We ran GGA-PBE on tetragonal MnH2 (I4/mmm) (transition: Curie) and found that its energy of disordered spins above the order is 163 meV per spin, its share of their size that disordered spins keep is 92 % and its change of pressure as the spins disorder is -1.3 GPa.
When HfSnCl6 (R-3) is calculated with r2SCAN+rVV10, the formation energy is -1.80 eV per atom.
We ran r²SCAN on orthorhombic Fe(OH)Cl (Cmc2_1) and found that its spin polarisation of a current along its best direction is 0.0 %, its largest altermagnetic splitting is 0.00 eV, its mean altermagnetic splitting is 0.000 eV and its lead of the best altermagnetic order over the best other is -163.5 meV per magnetic atom.
When orthorhombic CoVO3 (Pnma) is calculated with r²SCAN, the volume is 10.2 Å³ per atom.
We ran GGA-PBE on orthorhombic AgBaOBr (Pmma) and found that its volume is 30.8 Å³ per atom.
We ran HSE on TlAuO (I-4m2) and found that its calculated least direct gap is 1.52 eV.
We ran HSEsol on monoclinic SrCu2ThTe4 (C2/m) and found that its formation energy is -1.08 eV per atom.
When Mg4CdPb (Amm2) is calculated with r²SCAN, the calculated band gap is 0.00 eV.
We ran r²SCAN on triclinic CuMnF4 (P-1) and found that its net magnetic moment is 0.67 μB per atom.
We ran HSE on Cs3SrTlSn3 (C2/m) and found that its calculated least direct gap is 1.31 eV.
We ran r²SCAN on cubic ZrTaIr6 (Fm-3m) and found that its net magnetic moment is 0.00 μB per atom.
We ran HSE on orthorhombic Li(NH3)I (Cmc2_1) and found that its calculated least direct gap is 5.16 eV.
We ran r2SCAN+rVV10 with independent particles and HSE06's gap, at long wavelengths on rhombohedral Sr2Cd2P2Te (R-3m) (gap: HSE06, wavelength: 589, thickness: 500) and found that its long-wave refractive index by independent particles is 2.82 and its long-wave birefringence by independent particles is 0.090.
When BaCa(CO3)2 (C2) is calculated with r²SCAN, the volume is 14.2 Å³ per atom. As measured, BaCa(CO3)2 (P21) has a volume of 13.45 Å³/atom (diffraction).
We ran GGA-PBE on trigonal LaY2In3 (P-3m1) and found that its shear modulus is 21 GPa and its Young's modulus is 55 GPa.
We ran HSE on cubic HeAlF3 (Fd-3m) and found that its calculated band gap is 11.37 eV.